| Compound | Symmetry | Case | experimental value | Functional | Theoretical band gap E<sub>g</sub> [eV] |
|---|---|---|---|---|---|
| KTaSe3 | P21 | - | - | DFT-r2SCAN | 0.07 |
| K<sub>3</sub>Li<sub>2</sub>Be<sub>6</sub>F<sub>17</sub> | R3 | - | - | DFT-HSE06 | 8.24 |
| ZnB2O4 | R-3 | start: r²SCAN | - | GW (G0W0 from r2SCAN) | 8.11 |
| TlAlSe2 | I-42d | - | - | HSEsol | 2.44 |
| LaSeBr | R-3m | - | - | DD-r2SCANH with spin-orbit coupling | 4.09 |
| chalcopyrite AuInSe<sub>2</sub> | - | - | - | DFT-HSE06 | 0.00 |
| Be<sub>2</sub>As<sub>2</sub>O<sub>7</sub> | Cm | - | - | DFT-HSE06 | 4.51 |
| CsInH<sub>2</sub> | Cmcm | - | - | evGW0 | 1.81 |
| rhombohedral AgBiSe<sub>2</sub> | R-3m | - | AgBiSe2 (P-3m1): band gap 0.6 eV (at an unstated temperature) | DFT-PBE | 0.18 |
| Ba<sub>2</sub>PbHfO<sub>6</sub> | R-3 | - | - | DFT-HSE06 | 3.99 |
| LiScO<sub>2</sub> | I4<sub>1</sub>/amd | - | - | DFT-HSE06 | 5.76 |
| ZrTiN<sub>2</sub>Cl<sub>2</sub> | P2<sub>1</sub>/m | - | - | r2SCAN+rVV10 | 1.49 |